Calculated properties

Formula & Space group & Case & measured & Theory & Remark & Result \\
\hline
Al$_4$AsP$_3$ & P$\bar{4}$3m & +0.75% biaxial strain in the (111) plane & - & DFT (PBE) & - & atomic volume 22 Å³/atom \\
WMo & Cmme & +0.8% biaxial strain in the (001) plane & - & DFT (PBEsol) & - & DOS within ~0.2 eV of E$_F$ 0.551 states/eV per atom; E(ε) − E(0) 3.018 meV per atom; average of the two in-plane principal stresses (tension taken as positive) 3.787 GPa \\
WMoSe2Te2 & P3m1 & - & - & optB88-vdW & - & atomic volume 24 Å³/atom \\
Ru$_7$Ni & Im$\bar{3}$m & - & - & LDA (VWN) & - & DOS within ~0.2 eV of E$_F$ 2.094 states/eV per atom \\
LiHS & Pcca & - & LiHS (phase not stated): formation enthalpy = -254.4 kJ/mol & AM05 & - & formation enthalpy -0.8 eV/atom \\
Al$_4$N$_3$P & P$\bar{6}$m2 & - & - & PET-OMat-S+D3(BJ) (machine-learned potential) & - & atomic volume 17 Å³/atom \\
Na$_3$CaLaSe$_4$ & P$\bar{4}$3m & - & - & DFT (PBEsol) & - & bulk elastic modulus 34 GPa \\
LiC6 & P6/mmm & -3% biaxial strain in the (0001) plane & unstrained LiC6 (P6/mmm): highest zone-centre phonon = 1595 cm⁻¹ (Raman) & PET-OMAD-S (machine-learned potential) & without LO-TO splitting & highest-frequency Γ mode without LO–TO splitting 1591 cm^-1 \\